First-principles data

LDA gives ordered Ba₀.₅Sr₀.₂₅Ca₀.₂₅Se in Cmmm a cell volume per atom of 30.6 Å³/atom.
LDA predicts that Li₂RbSbBr₆ in R3̄ (+1.6% biaxial strain in the (0001) plane, other dimensions held) has an elastic strain energy of 2.050 meV atom⁻¹ and a half-trace of the in-plane stress tensor (compression negative) of 0.650 GPa.
vdW-DF3-opt2 predicts that CO in P2₁3 has a calculated Eg of 5.76 eV.
HSE06 predicts that ordered Ge₀.₈₇₅Si₀.₁₂₅ in Cm (+6.75% shear strain between [100] and [010]) has a calculated Eg of 0.36 eV.
PBEsol gives Cu₅Cr in Cmmm (remark: not the ground state) a bulk modulus B of 154 GPa.
PBEsol predicts that SnMg₂O₄ in Pbam has a static dielectric constant ε0 of 10.9. Experimentally, SnMg2O4 (alloy, Fd-3m) has a static permittivity of 7.6 (microwave cavity).
PBEsol predicts that Ag2CuAl in P4mm has a C13 of 118.5 GPa, a C33 of 132.1 GPa, a C44 of 74.14 GPa, an orientationally averaged unscreened plasma frequency of 7.627 eV, a free-carrier plasma energy in the ab plane of 7.822 eV and an unscreened plasma frequency along c of 7.221 eV.
r²SCAN gives AuLaN in P4/nmm a product of resistivity and electron mean free path along the c direction of 17.50 10⁻¹⁶ Ω m².